Calculated properties

formula	symmetry	functional	remark	net magnetization [Bohr magnetons per atom]	expt.
RbCo$_2$O$_3$(TeO$_3$)	R3	r²SCAN+rVV10	the magnetic order is undecided	0.0	-
CoGeO$_4$	Cmmm	r2SCAN	-	0.2	-
CsLiMn$_2$As$_2$	Pmmn	r²SCAN+rVV10	-	0.0	-
SrCu4As2	R-3m	r2SCAN	-	0.0	-
EuAg$_4$Sb$_2$	R$\bar{3}$m	r2SCAN	-	1.0	saturation moment per atom = 0.9857 μB (trigonal CaCu4P2-type, single crystal, in a saturating field, 2 K, VSM magnetisation)
ReO3-type CaHfF$_6$	-	PBE	-	0.0	-
YPaPt2	Pmn21	r2SCAN	-	0.0	-
Sr2Sn(Se4)(OH)6·6H2O	P-1	r²SCAN+rVV10	-	0.0	-
KTmPt$_4$	F$\bar{4}$3m	r2SCAN	4f moments left out	0.0	-
SrCdHf2O6	R3	r2SCAN	-	0.0	-
BaCa3Se4	P-3m1	PBE	-	0.0	-
tetragonal TlInSe2	I4/mcm	PBE	-	0.0	-
Hf$_4$Ta$_2$O$_{13}$	P$\bar{1}$	HSE06	-	0.0	-
LaPd3S4	Pm-3n	r2SCAN	-	0.0	-
BaMg$_4$SiAs$_2$	P6$_3$/mmc	r²SCAN+rVV10	-	0.0	-
Li$_3$La$_3$SnSi$_2$	P$\bar{6}$2m	r2SCAN	-	0.0	-